Calculated properties

Compound & Space group & System & Functional & Remark & Volume per atom [Å³ per atom] & experimental value \\
\hline
W2SiC & P4/mmm & - & PBE & - & 13 & - \\
Al3As4B & No. 8 & - & PET-OMat-S (machine-learned potential) & - & 21 & - \\
Al3N8Ta3 & No. 174 & at 15 GPa & LDA & - & 12 & - \\
InAl3As4 & Amm2 & - & r2SCAN & - & 24 & - \\
Br2F2Ti & No. 65 & +2% biaxial strain in the (010) plane & PET-OMAD-S+D3(BJ) (machine-learned potential) & - & 24 & - \\
HgAl2S4 & I-4 & at 2 GPa & PET-OMAD-S+D3(BJ) (machine-learned potential) & - & 20 & HgAl2S4 (I-4) at ambient pressure: volume = 22.07 Å³/atom (diffraction) \\
CoNiO4Zn & No. 74 & - & PBE & - & 10 & - \\
MgHgO2 & P3m1 & - & SevenNet-l3i5 (machine-learned potential) & - & 15 & - \\
BiMnPdSb & No. 156 & +1.5% biaxial strain in the (0001) plane & PBEsol & - & 21 & - \\
L12 LaPd3 & No. 221 & - & rev-vdW-DF2 & - & 19 & volume = 18.89 Å³/atom (diffraction) \\
Ga2Al3As4Sb & R3m & - & PET-OMat-S (machine-learned potential) & - & 25 & - \\
AsFH4 & No. 186 & - & PBE & doubtful & 28 & - \\